Simulation summary

Calculations on Ru2IrNi2Al5 (space group P4mm) (+1.5% uniaxial strain along [100]) with r2SCAN-L yield a theoretical energy gap of 0.00 eV.
Calculations on Sc2Te3 (space group C2/c) with PET-OMAD-S (machine-learned potential) (remark: without LO-TO splitting) yield a highest optical phonon frequency at Γ of 250 cm^-1.
With GGA-PBEsol, we obtain for Be4Te3Se (space group Amm2) a cell volume per atom of 21.7 A^3/atom.
With HSE, we obtain for SrMg2InAl (space group I4mm) (remark: doubtful: it includes the strain energy of another functional's geometry) a formation energy of -0.24 eV per atom.
Calculations on rock salt MgSe ([111] axis strained uniaxially by -1.5%) with HSE yield a theoretical energy gap of 2.54 eV. Experimentally, unstrained MgSe (zinc blende, F-43m) has a band gap of 4.05 eV (300 K).
Calculations on TaAlCaO5 (space group C2/c) with GGA-PBEsol yield a cell volume per atom of 12.5 A^3/atom. In the lab, TaAlCaO5 (P21/c) shows a volume of 12.47 Å³/atom (170 K, diffraction).
Calculations on AgInTe2 (space group I-42d) (+1.5% uniaxial strain along [110]) with HSE yield a theoretical energy gap of 0.96 eV. Experiment gives unstrained AgInTe2 (I-42d) a band gap of 1.0 eV (bulk).
With r2SCAN+SOC, we obtain for Cu2BaSi (space group P63/mmc) a formation energy of -0.30 eV per atom.
With r²SCAN, we obtain for TiWCu (space group P4/nmm) a room-temperature resistivity of 14.2 uOhm cm.
Calculations on InMn2AgTe4 (space group I-42m) with HISS yield a cell volume per atom of 33.2 A^3/atom.
With HSE12s, we obtain for Ru2LaSi2N (space group I4/mmm) an elastic stiffness coefficient c33 of 278.6 GPa, an elastic stiffness coefficient c44 of 69.24 GPa, a ν_VRH of 0.335, a polycrystalline P-wave velocity of 6.334 km/s, a transverse elastic wave velocity in the polycrystal of 3.158 km/s and a θ_D from the mean sound velocity of 421.3 K.
Calculations on NaSbS2 (space group C2/c) with GGA-PBEsol yield a formation energy of -0.70 eV per atom.
Calculations on CuIrSc2 (space group Fm-3m) with r²SCAN yield a room-temperature resistivity of 13.4 uOhm cm.
Calculations on WCa3O6 (space group C2/m) with DFT-LDA yield a theoretical energy gap of 3.07 eV. Measurements on WCa3O6 (P21/c) find a band gap of 3.6 eV (powder, diffuse reflectance).
Calculations on SnHgYb (space group P63mc) ((0001) biaxial strain, ε = +2%) with MACE-MPA-0 (machine-learned potential) yield a lowest optical phonon frequency at Γ (imaginary shown as negative) of 51.71 cm^-1.
With rVV10, we obtain for SnIrSe4 (space group C2/m) ((100) biaxial strain, ε = +0.8%) a DOS within ~0.2 eV of E_F of 0.682 states/eV per atom, a strain energy per atom of 1.234 meV atom⁻¹ and a direction-averaged in-plane stress σ_ip (positive for tension) of 1.026 GPa.